DFT-PBE gives the (110) TiSi surface [Fm-3m] (d_slab = 7.1 Å) a workfunction of 4.25 eV. DFT-HSE06 predicts that the (110) CuInTe2 surface [I-42d] (d_slab = 8.7 Å) has a calculated electronic band gap of 1.54 eV. Experiment gives bulk CuInTe2 (chalcopyrite, I-42d) a band gap of 0.95 eV (298 K). RPBE predicts that the (11-20) surface of TiCrC2 [R-3m] (8.8 Å film) (remark: doubtful) has a workfunction of 4.06 eV. DFT-r2SCAN gives a neutral V_S center in pyrite-type RuS2 (24-atom supercell) a mean outward relaxation of the nearest neighbours around the defect of -0.008 Å and a largest host-atom relaxation distance of 0.296 Å. DFT-PBEsol predicts that Rb2Hf2O5 [P4/mmm] has a unit cell dimension a of 4.021 Å and a unit cell dimension c of 8.965 Å. SevenNet-0+D3(BJ) (machine-learned potential) predicts that BiSbTe3 [P2/m] has a V/N of 32.5 Å^3/atom. DFT-PBE predicts that the (100) Sr2HfZrO6 surface [I4/m] (d_slab = 11.6 Å) has an average nearest-neighbor distance of 2.131 Å, a slab thickness between the outermost nuclei of 10.66 Å and a shortest nearest-neighbor distance of 1.938 Å. DFT-PBE predicts that the (11-20) ScAlN2 surface [P-6m2] (d_slab = 3.5 Å) has an EA of 2.43 eV. LAK gives the (001) FeSi-type OsSi surface [P2_13] (d_slab = 9.6 Å) (remark: doubtful: it includes the strain energy of another functional's geometry) a surface energy per unit area of 2.71 J m⁻². LAK predicts that N substituting for O in LiBiO3 [R-3c] (8.33% N) has a calculated maximum bandgap in the neighbourhood of the Fermi energy of 0.450 eV and a calculated HOMO-LUMO energy gap ΔE_HL of 0.450 eV. In the lab, undoped LiBiO3 (Pccn) shows an optical gap of 1.7 eV (diffuse reflectance). SevenNet-0 (machine-learned potential) gives a Ti_Hf center in HfZrO4 [Cmmm] (1 out of 4) a ΔE_sub of 1.79 eV. DFT-PBE gives a sheet of CrSiTe3 [R-3] (1 layer) (remark: doubtful: it includes the strain energy of another functional's geometry) an E_form of -0.18 eV per atom. DFT-PBEsol predicts that a neutral O_i center in α-Si3N4 (28-atom supercell) has a calculated maximum bandgap in the neighbourhood of the Fermi energy of 4.260 eV and a calculated HOMO-LUMO energy gap ΔE_HL of 4.260 eV. Experiment gives undoped Si3N4 (P31c) an optical gap of 5.6 eV (powder, diffuse reflectance edge). DFT-PBEsol gives the (110) surface of Cr3MnGaAl [P4mm] (6.1 Å film) (remark: doubtful) a D(E) averaged from about 0.2 eV below to about 0.2 eV above E_F of 0.748 states/eV per atom. DFT (LDA) gives a (110) film of K2SiF6 (about 12 Å thick) an EA of 1.98 eV. DFT-PBEsol gives the (001) NbIrSi surface [Pnma] (d_slab = 14.5 Å) a workfunction of 4.37 eV. DFT-r2SCAN gives Pd2PtCo3O6 [C2/m] a D(E) averaged from about 0.4 eV below to about 0.4 eV above E_F of 0.135 states/eV per atom. DFT-PBE predicts that the (111) surface of Co [Fm-3m] (4.0 Å film) has a workfunction of 5.05 eV. In experiments on Co (fcc, Fm-3m), the work function is 5 eV. BLYP predicts that the (110) FePtNi2 surface [Imma] (d_slab = 4.2 Å) (remark: doubtful: it includes the strain energy of another functional's geometry) has a surface energy per unit area of 1.33 J m⁻². DFT-r2SCAN predicts that the (100) LuNi2B2C surface [I4/mmm] (d_slab = 6.9 Å) has a D(E) averaged from about 0.2 eV below to about 0.2 eV above E_F of 0.463 states/eV per atom. DFT-PBE predicts that a neutral O vacancy in Ba2BiSbO4Cl2 [Amm2] (30-atom cell, from the pure elements) has an energy of formation of 3.72 eV. PBE+D3(BJ) predicts that PdTa2S5Se [Cm] (remark: doubtful: the k-mesh, or the interpolation on it, may be too coarse) has a D(E) averaged from about 0.2 eV below to about 0.2 eV above E_F of 0.145 states/eV per atom. DFT-PBEsol predicts that L12 Zr3Al has an E_form of -0.32 eV per atom. DFT-PBE predicts that a N_C center (next to 6 Zr) in Hf3Zr2C5 [R-3m] (20% N-doped) has a D(E) averaged from about 0.4 eV below to about 0.4 eV above E_F of 0.162 states/eV per atom.